LaSb3O9 (Cmcm): calculated and measured properties

Highest zone-center phonon (calculated without LO-TO splitting). Calculations give 864 cm⁻¹ with r2SCAN. Experiment gives 860 cm⁻¹ (powder, FTIR absorption).